## Ti2Fe2AlC3 (P63/mmc, #194)
DFT-r2SCAN results
ρ: 5.37 g/cc
cohesive energy of the solid: 6.08 eV/atom
Fermi-level density of states: 0.247 per eV per atom

## ZnHfN2 (P3m1, #156)
r²SCAN+rVV10 results
ΔEf: -1.23 eV/atom

## KNa2Cu3P2 (R-3m)
HSEsol results
ΔEf: -0.41 eV/atom

## HfMn2Au (Fm-3m, #225)
DFT-r2SCAN results
ρ: 12.30 g/cc
energy relative to competing phases: 250 meV per atom
cohesive energy of the solid: 4.16 eV/atom
Fermi-level density of states: 0.97 per eV per atom

## LaPd2In (R-3m, #166), NSP calculation
DFT-r2SCAN results
ΔEf: -0.83 eV/atom

## Th3Ni3P4 (I-43d, #220)
DFT-r2SCAN results
ρ: 9.09 g/cc
energy relative to competing phases: 95 meV per atom
cohesive energy of the solid: 5.74 eV/atom

## V2ReBr8 (C2/m, #12)
r²SCAN+U results
ΔEf: -0.82 eV/atom

## MnVO3-I
r²SCAN+U results
average volume per atom: 10.6 Å3/atom

## GaCr2WO8 (Imm2)
r²SCAN+U results
ρ: 6.59 g/cc
energy relative to competing phases: 26 meV per atom

## La2CuInSe5 (Cmc21, #36)
r²SCAN+rVV10 results
bulk elastic modulus: 74 GPa

## TlCuMnS2 (Cccm, #66)
a test of r²SCAN's magnetic order (no splitting calculated) results
HSE06 mean altermagnetic band splitting: 0.000 eV

## YFe (I41/amd)
DFT-r2SCAN results
magnetic moment per atom: 0.00 μB per atom

## Na2CuMnO4 (C2/m, #12)
r²SCAN+U results
average volume per atom: 10.2 Å3/atom

## KInTe2 (I-42d)
DFT-HSE06 results
calculated VBM–CBM gap: 2.04 eV

## Gd4In2O9 (C2/m, #12)
DFT-r2SCAN results
calculated Eg (direct): 3.24 eV

## KLuTe2 (P-3m1, #164)
DFT-HSE06 results
average volume per atom: 35.1 Å3/atom

## Mg3NbGa3 (R-3m, #166)
DFT-r2SCAN results
magnetic moment per atom: 0.00 μB per atom

## AgCd2GaS4 (I-4, #82)
HSEsol results
average volume per atom: 22.7 Å3/atom
experiment: AgCd2GaS4 (Pmn21): volume 23.30 Å³/atom (293 K, diffraction)

## Bi2O2(SeO3) (Cc, #9)
DFT-r2SCAN results
magnetic moment per atom: 0.00 μB per atom

## Ru4Pt4Sb (Cmmm, #65), compare: mixture
RPBE against the same mixture results
RPBE reaction energy for formation from the competing phases: 36 meV per atom

## CdAs2 (Pna21, #33)
r²SCAN+rVV10 results
ρ: 5.37 g/cc
energy relative to competing phases: 24 meV per atom
cohesive energy of the solid: 2.59 eV/atom
experiment: CdAs2 (I4122): density 5.8 g/cm³ (directly measured)

## Ba2Mg14Al3 (R-3m, #166)
DFT-r2SCAN results
ΔEf: -0.10 eV/atom

## WRe2B3 (P-62m, #189)
DFT-r2SCAN results
calculated VBM–CBM gap: 0.00 eV

## Ni3Mn2TeO8 (R-3m, #166)
r²SCAN+U results
largest atomic magnetic moment: 3.95 Bohr magnetons
magnetization: 0.29 T
FM stabilisation energy against the most favourable competing order: -39 meV per magnetic atom